Computed values

Crystal	Symmetry	Case	Theory	Remark	Atomic volume [Å³/atom]	measured
Pd2NiSn4	R-3m	+1.5% uniaxial strain along [1-100]	HSE06	-	20.2	-
BaCu2S2 (barium copper sulfide)	I4/mmm, no. 139	-1.5% uniaxial strain along [110]	PET-MAD-S 1.6 (machine-learned potential)	-	18.9	unstrained BaCu2S2 (Pnma): volume = 19.51 Å³/atom (diffraction)
Pb3CdSSe3	P4mm, no. 99	-	r²SCAN	-	27.4	-
Nb2RuPd3Si4 (niobium ruthenium palladium silicide)	P-4m2, no. 115	at 15 GPa	PBEsol	-	14.1	-
YFeZn5 intermetallic	P4/mmm, no. 123	-	HSE06	not the ground state	18.6	-
MnIrCoGe (manganese iridium cobalt germanide)	F-43m, no. 216	-	HSE06	-	13.2	-
TlGaF6 (thallium gallium fluoride)	R-3, no. 148	+3% biaxial strain in the (0001) plane	PBEsol	-	14.2	-
MgCu2SiS2TeSe	Cm, no. 8	Cm order with 67% unlike pairs	PET-OMat-S (machine-learned potential)	-	21.8	-
NaYIn2I6	R3	-	PBEsol	-	41.0	-
Mg4CuPdGe2 (magnesium copper palladium germanide)	P-6m2, no. 187	+2% uniaxial strain along [1-100]	PET-MAD-S 1.6 (machine-learned potential)	-	17.9	-
KYbS2 (potassium ytterbium sulfide)	P63/mmc, no. 194	-	MACE-MPA-0 (machine-learned potential)	doubtful: it relaxed to a cell whose proportions differ from the given one's by over 8%	26.6	KYbS2 (R-3m): volume = 24.70 Å³/atom (301 K, diffraction)
Ag4Mg5Al	P4/mmm	-	SCAN+rVV10	doubtful: it relaxed to a cell whose proportions differ from the given one's by over 8%	17.8	-
Ni4Cu3 intermetallic	I4/mmm, no. 139	-	r²SCAN	doubtful	11.0	-
SnSiO4	P312	P312 order with 12% unlike pairs	r²SCAN	-	19.4	-
FeSn2C6P6	P-31m, no. 162	-	r2SCAN+rVV10	-	21.0	-
PtAu4Cu3 intermetallic	Pmmm, no. 47	-	EAM (force field)	-	14.7	-
ferric niobate	P-1, no. 2	-	PBE+U	-	13.3	FeNbO4 (P2/c): volume = 10.82 Å³/atom (diffraction)
C9H6AuClN3PS3	P-1, no. 2	at 2 GPa	r2SCAN+D4	-	12.4	C9H6AuClN3PS3 (P-1) at ambient pressure: volume = 14.09 Å³/atom (100 K, diffraction)
HgTe	F-43m	-	r²SCAN	-	35.6	volume = 33.70 Å³/atom (diffraction)
Pb5SnS3Te3	P3m1	-2.4% uniaxial strain along [0001]	PET-OMAD-S (machine-learned potential)	-	28.8	-
Nb3Ru3Ga2 intermetallic	R3m, no. 160	-	r2SCAN+SOC	-	15.3	-
Cs3MoO3H3	R3	-	PET-MAD-S 1.6+D3(BJ) (machine-learned potential)	-	19.9	-
MnBeSeTe	P3m1, no. 156	-	HSE06	-	24.2	-
ZrMoSi2C4	P3m1, no. 156	P3m1 order with 10% unlike pairs	PET-MAD-S 1.6 (machine-learned potential)	-	12.4	-
VHg intermetallic	P21/m, no. 11	-	MACE-MPA-0 (machine-learned potential)	-	18.0	-
NiPd3Au3Al	C2/c	-	r²SCAN	-	15.2	-
Sc5AgS8 (scandium silver sulfide)	F-43m, no. 216	-	r²SCAN	-	22.1	-
trinickel tetraselenide	Fd-3m, no. 227	+1% biaxial strain in the (001) plane	PBEsol	-	17.1	unstrained Ni3Se4 (C2/m): volume = 16.79 Å³/atom (diffraction)
Ru2CoSi (ruthenium cobalt silicide)	F-43m, no. 216	-	r²SCAN	-	12.9	-
ilmenite-type zinc metatitanate	-	-0.5% uniaxial strain along [0001]	r²SCAN	-	10.3	-
BeHg3Te4 (beryllium mercury telluride)	I-42m, no. 121	-	PBE0	-	31.4	-
Co4Rh5Zn	P4/mmm	-	PBEsol	-	12.3	-